## rhombohedral Bi2Se3 (R-3m)
revPBE results
remark: it relaxed far from the starting structure; from a calculation that gave no moduli
elastic stiffness constant C11: 49.2 GPa
elastic stiffness constant C12: 11.9 GPa
elastic stiffness constant C13: 0.0 GPa
elastic stiffness constant C33: 0.3 GPa
elastic stiffness constant C44: 0.1 GPa
elastic stiffness constant C66: 18.7 GPa

## Re3B (Cmcm, No. 63)
r²SCAN results
remark: from a calculation that gave no moduli
elastic stiffness constant C11: 622 GPa
elastic stiffness constant C12: 282 GPa
elastic stiffness constant C13: 279 GPa
elastic stiffness constant C33: 594 GPa
elastic stiffness constant C44: -21.8 GPa
elastic stiffness constant C66: 243 GPa

## CrOCl (chromium(III) oxide chloride) (Pmmn, No. 59)
B3LYP results
remark: it relaxed far from the starting structure; from a calculation that gave no moduli
elastic stiffness constant C11: 123 GPa
elastic stiffness constant C12: 21.8 GPa
elastic stiffness constant C13: -0.1 GPa
elastic stiffness constant C33: 0.3 GPa
elastic stiffness constant C44: -0.1 GPa
elastic stiffness constant C66: 42.3 GPa

## body-centered cubic elemental lithium
PBE+D3 results
remark: from a calculation that gave no moduli
elastic stiffness constant C11: 16.2 GPa
elastic stiffness constant C12: 15.3 GPa
elastic stiffness constant C13: 15.3 GPa
elastic stiffness constant C33: 16.2 GPa
elastic stiffness constant C44: 11.7 GPa
elastic stiffness constant C66: 11.7 GPa
experiment: C11 13.5 GPa (cubic, single crystal, 298 K, adiabatic), C12 11.44 GPa (bcc, single crystal, 298 K), C44 8.8 GPa (300 K)

## inverse spinel magnesium thioindate (Imma, No. 74)
B3LYP results
remark: in the model cell's axes, which needn't be the real crystal's
elastic stiffness constant C11: 120 GPa
elastic stiffness constant C12: 30.4 GPa
elastic stiffness constant C13: 57.0 GPa
elastic stiffness constant C33: 90.2 GPa
elastic stiffness constant C44: 41.5 GPa
elastic stiffness constant C66: 16.3 GPa

## lillianite (Pb3Bi2S6)
rVV10 results
remark: from a calculation that gave no moduli
elastic stiffness constant C11: 93.2 GPa
elastic stiffness constant C12: 41.9 GPa
elastic stiffness constant C13: 33.2 GPa
elastic stiffness constant C33: 84.9 GPa
elastic stiffness constant C44: -0.1 GPa
elastic stiffness constant C66: 36.1 GPa

## Ta2AlC MAX phase (P63/mmc, No. 194)
r²SCAN results
elastic stiffness constant C11: 358 GPa
elastic stiffness constant C13: 135 GPa
elastic stiffness constant C33: 351 GPa

## FeGe(OH)6 (P1, No. 1)
r²SCAN results
remark: in the model cell's axes, which needn't be the real crystal's
elastic stiffness constant C11: 168 GPa
elastic stiffness constant C12: 44.5 GPa
elastic stiffness constant C13: 45.0 GPa
elastic stiffness constant C33: 177 GPa
elastic stiffness constant C44: 39.6 GPa
elastic stiffness constant C66: 42.0 GPa

## antiferroelectric potassium cyanide
DFT-LDA results
remark: in the model cell's axes, which needn't be the real crystal's
elastic stiffness constant C11: 34.3 GPa
elastic stiffness constant C12: 4.3 GPa
elastic stiffness constant C13: 28.1 GPa
elastic stiffness constant C33: 51.4 GPa
elastic stiffness constant C44: 2.5 GPa
elastic stiffness constant C66: 4.0 GPa

## NaBH4 (sodium tetrahydridoborate) (P42/nmc, No. 137)
BEEF-vdW results
remark: in the model cell's axes, which needn't be the real crystal's
elastic stiffness constant C11: 36.4 GPa
elastic stiffness constant C12: 5.2 GPa
elastic stiffness constant C13: 12.1 GPa
elastic stiffness constant C33: 42.5 GPa
elastic stiffness constant C44: 9.5 GPa
elastic stiffness constant C66: 5.0 GPa

## rock-salt VN (Fm-3m)
PBE+U results
remark: in the listed cell's axes, as a mean over any domains of the calculated I4/mmm structure
elastic stiffness constant C11: 458 GPa
elastic stiffness constant C12: 107 GPa
elastic stiffness constant C13: 107 GPa
elastic stiffness constant C33: 458 GPa
elastic stiffness constant C44: 134 GPa
elastic stiffness constant C66: 134 GPa
experiment: VN (Fm-3m): C11 533 GPa (film, line-focus acoustic microscopy), C12 135 GPa (film, line-focus acoustic microscopy), C44 133 GPa (film, line-focus acoustic microscopy)

## W5B21 (P63/m, No. 176)
r2SCAN+D3 results
remark: in the model cell's axes, which needn't be the real crystal's
elastic stiffness constant C11: 653 GPa
elastic stiffness constant C12: 110 GPa
elastic stiffness constant C13: 150 GPa
elastic stiffness constant C33: 569 GPa
elastic stiffness constant C44: 278 GPa
elastic stiffness constant C66: 271 GPa

## B32 LiIn
RPBE results
remark: from a calculation that gave no moduli
elastic stiffness constant C11: 29.8 GPa
elastic stiffness constant C12: 28.9 GPa
elastic stiffness constant C13: 28.9 GPa
elastic stiffness constant C33: 29.8 GPa
elastic stiffness constant C44: 21.5 GPa
elastic stiffness constant C66: 21.5 GPa
experiment: C11 55.89 GPa (single crystal, 293 K, ultrasonic), C12 41.69 GPa (single crystal, 293 K, ultrasonic), C44 26.66 GPa (single crystal, 293 K, ultrasonic)

## lacunar spinel GaV4S8 (F-43m, No. 216)
r2SCAN0 results
remark: in the listed cell's axes, as a mean over any domains of the calculated Pmn2_1 structure
elastic stiffness constant C11: 105 GPa
elastic stiffness constant C12: 44.9 GPa
elastic stiffness constant C13: 44.9 GPa
elastic stiffness constant C33: 105 GPa
elastic stiffness constant C44: 49.8 GPa
elastic stiffness constant C66: 49.8 GPa

## Mg7Si4O14(OH)2 (C2, No. 5)
optB86b-vdW results
remark: in the model cell's axes, which needn't be the real crystal's
elastic stiffness constant C11: 252 GPa
elastic stiffness constant C12: 64.9 GPa
elastic stiffness constant C13: 85.5 GPa
elastic stiffness constant C33: 273 GPa
elastic stiffness constant C44: 87.2 GPa
elastic stiffness constant C66: 82.1 GPa

## matlockite-type lead bromide fluoride
B3LYP results
remark: it relaxed far from the starting structure; from a calculation that gave no moduli
elastic stiffness constant C11: 38.6 GPa
elastic stiffness constant C12: 11.0 GPa
elastic stiffness constant C13: 0.4 GPa
elastic stiffness constant C33: 0.6 GPa
elastic stiffness constant C44: 0.0 GPa
elastic stiffness constant C66: 13.0 GPa

## gray arsenic (R-3m, No. 166)
B3LYP results
remark: it relaxed far from the starting structure; from a calculation that gave no moduli
elastic stiffness constant C11: 64.7 GPa
elastic stiffness constant C12: 11.2 GPa
elastic stiffness constant C13: 0.2 GPa
elastic stiffness constant C33: 0.2 GPa
elastic stiffness constant C44: 0.0 GPa
elastic stiffness constant C66: 26.8 GPa
experiment: C11 123.6 GPa (295 K, quoted from Pace et al.), C12 19.7 GPa (α-As), C13 64.3 GPa (trigonal, single crystal, 298 K), C33 59.1 GPa (α-As), C44 22.5 GPa (single crystal, ultrasonic pulse echo), C66 50 GPa (single crystal, ultrasonic pulse echo)

## B4C (Cm)
SCAN results
remark: in the model cell's axes, which needn't be the real crystal's
elastic stiffness constant C11: 532 GPa
elastic stiffness constant C12: 98.7 GPa
elastic stiffness constant C13: 93.1 GPa
elastic stiffness constant C33: 585 GPa
elastic stiffness constant C44: 220 GPa
elastic stiffness constant C66: 200 GPa